B1 barium oxide was studied in r²SCAN, where its V/N equals 21.8 Å³ per atom.
trigonal AlBNP (P3m1, trigonal) was studied in GGA-PBE, where its V/N equals 11.6 Å³ per atom.
orthorhombic Nb3WO8 (C222, orthorhombic) was studied in PET-OMat-S (machine-learned potential), where its V/N equals 12.6 Å³ per atom.
rhombohedral GST124 (R-3m, rhombohedral) was studied in GGA-PBE, where its V/N equals 30.8 Å³ per atom.
aluminum antimonide was studied in PBE+D3, where its V/N equals 29.9 Å³ per atom. Experiment gives it a volume of 28.86 Å³/atom (diffraction).
Within PET-OMat-S (machine-learned potential), cubic Cr4MnVO8 (F-43m, cubic) (remark: not the ground state) is found to have a V/N of 11.3 Å³ per atom.
half-Heusler TiCoAs was studied in r2SCAN+rVV10, where its V/N equals 14.3 Å³ per atom.
Hg2SeTe (P3m1) was studied in GGA-PBE, where its V/N equals 33.7 Å³ per atom.
rhombohedral MgZn3SnSiO8 (R3m, rhombohedral) was studied in r2SCAN+D3(BJ)-ATM, where its V/N equals 10.5 Å³ per atom.
Ti3CoPt2GeSi2 (Amm2) was studied in GGA-PBE, where its V/N equals 14.7 Å³ per atom.
trigonal AlInN2 (P3m1, trigonal) was studied in PET-MAD-S 1.6 (machine-learned potential), where its V/N equals 12.9 Å³ per atom.
orthorhombic Y2Sc3In3N8 (Cmm2, orthorhombic) was studied in GGA-PBE, where its V/N equals 12.9 Å³ per atom.